Computed values

According to PET-OMat-S (machine-learned potential), tantalum niobium oxide (Ta₃NbO₈) [No. 10] has a K_0 of 236 GPa.
At the PBEsol level, lead silicide (Pb₃Si) [No. 115] shows a Θ_D (elastic) of 111.6 K.
At the MACE-MPA-0 (machine-learned potential) level, intermetallic Ni₃Co₄ [No. 139] (remark: without LO-TO splitting) shows a highest Γ-point phonon frequency of 251 cm^-1.
At the r2SCAN+D3(BJ) level, vanadium tungsten sulfide (VW₃S₈) [No. 25] (at 8 GPa) shows a density of states within about 0.4 eV of the Fermi energy of 0.210 states/eV per atom.
At the PBE+D3(BJ) level, PbSi₃C₄ [No. 215] shows an average electron effective mass of 0.57 m_e.
According to AM05, intermetallic MgIn [No. 123] (+1% biaxial strain in the (110) plane) (remark: without LO-TO splitting) has a highest Γ-point phonon frequency of 208 cm^-1.
According to r2SCAN, palladium nickel germanide (PdNiGe₂) [No. 31] (-0.5% uniaxial strain along [001]) has a calculated bandgap of 0.00 eV.
According to PBE, cubic CsSnBr₃ (remark: without LO-TO splitting) has a highest Γ-point phonon frequency of 38 cm^-1.
At the HSE06 level, spinel MnIn₂O₄ (-0.75% biaxial strain in the (001) plane) shows a magnetization M of 0.00 μ_B/atom.
At the PBEsol level, Al3PAs2 [P3m1] shows a K_0 of 77 GPa.
At the PET-OMat-S (machine-learned potential) level, intermetallic WGa₄ [No. 71] shows a heat of formation of 0.25 eV atom⁻¹.
At the PW91 level, Na₄Cl₃Br [No. 139] (+0.75% biaxial strain in the (100) plane) shows a calculated bandgap of 4.69 eV.
At the PET-OMat-S (machine-learned potential) level, intermetallic Ti₂MnRh [No. 123] shows a polycrystalline shear modulus in the Voigt-Reuss-Hill approximation of 78.58 GPa, a VRH Young's modulus of 206.4 GPa, an elastic stiffness constant C11 of 314.3 GPa, an elastic stiffness constant C12 of 110.6 GPa, an elastic stiffness constant C13 of 121.8 GPa and an elastic stiffness constant C33 of 324.6 GPa.
According to PBEsol, BaSrZr2O6 [P4/mmm] (P4/mmm order with 67% unlike pairs) has a total energy with respect to the Fm3̄m-ordered phase of -1.569 meV atom⁻¹.
At the r2SCAN level, beta-MoSi₂ [No. 180] (+3% biaxial strain in the (0001) plane) (remark: without LO-TO splitting) shows a highest Γ-point phonon frequency of 417 cm^-1. Experiment gives unstrained MoSi2 (I4/mmm) a highest zone-centre phonon of 440 cm⁻¹ (Raman scattering).
At the r2SCAN level, ruthenium palladium germanide (RuPdGe₂) [No. 31] (-0.75% biaxial strain in the (100) plane) shows a longest Pd–neighbour distance in the first coordination sphere of 2.581 angstrom and a strain component in the direction normal to (100) of 0.851 %.
According to PET-MAD-S 1.6 (machine-learned potential), lead germanide (PbGe₇) [No. 38] has a K_0 of 54 GPa.
According to PW91, intermetallic TaNb₂Ru₃ [No. 123] (-2.4% biaxial strain in the (100) plane) has a density of states within about 0.2 eV of the Fermi energy of 1.078 states/eV per atom.
According to PBEsol, a 2D form of molybdenum selenide (MoSe₂) (+3% biaxial strain in its plane) has an electron work function of 5.26 eV.
At the PBEsol level, NbAs [I41md] (+1.5% uniaxial strain along [100]) shows an elastic strain energy of 2.337 meV atom⁻¹ and an applied uniaxial stress (σ > 0 for tension) of 2.860 GPa.
According to r2SCAN, potassium tantalum niobium oxide (K₂TaNbO₆) [No. 99] (+2% biaxial strain in the (001) plane, other dimensions held) has a calculated bandgap of 1.87 eV. When unstrained KTa0.5Nb0.5O3 (alloy) is measured, the band gap is 3.6 eV.
According to MACE-MPA-0 (machine-learned potential), lanthanum yttrium lutetium oxide (LaYLu₂O₆) [No. 123] (remark: without LO-TO splitting) has a highest Γ-point phonon frequency of 787 cm^-1.
According to PBEsol, barium strontium titanium oxide (BaSrTi₂O₆) [No. 8] has a volume per atom of 12.3 Å³/atom.
According to r2SCAN, Ti₃CrCN₃ [No. 8] has a distance from titanium to the closest atom in its first coordination shell of 2.060 angstrom and a longest Ti–neighbour distance in the first coordination sphere of 2.171 angstrom.
At the PBE level, lutetium tantalum oxide (LuTaO₄) [No. 13] (+1.5% biaxial strain in the (001) plane) shows a volume per atom of 12.8 Å³/atom. In the lab, unstrained LuTaO4 (P2/c) shows a volume of 11.92 Å³/atom (diffraction).
According to PBE, SnSiGe2 [P3m1] has a density of states within about 0.2 eV of the Fermi energy of 0.047 states/eV per atom.
According to SevenNet-l3i5 (machine-learned potential), GeO₂ [No. 12] has a volume per atom of 11.3 Å³/atom. Experimentally, GeO2 (P42/mnm) has a volume of 9.26 Å³/atom (diffraction).
According to HSE06@PBE, gallium aluminum nitride (Ga₂AlN₃) [No. 119] (+4.5% shear strain between [100] and [001]) has a calculated lowest direct bandgap of 3.607 eV. In the lab, Ga2AlN3 (alloy, P63mc) shows a band gap of 4.09 eV (film, photoluminescence peak).
According to LDA, aluminum tungsten oxide (Al₆WO₁₂) [No. 148] (remark: doubtful) has a reciprocal of the direction-averaged inverse hole effective mass of 0.995 m_e.
According to PBE+D3(BJ), Ga₂SeS [No. 11] has a volume per atom of 22.2 Å³/atom.
At the HSEsol level, TiSn₂S₂Se₄ [No. 156] (-2% uniaxial strain along [11-20]) (remark: doubtful: the step to a band edge, which was taken from another method's bands, may not hold here) shows a calculated bandgap of 0.28 eV.
According to PBEsol, intermetallic PdAuAgPb [No. 166] (at 5 GPa) has a density of states within about 0.2 eV of the Fermi energy of 0.328 states/eV per atom.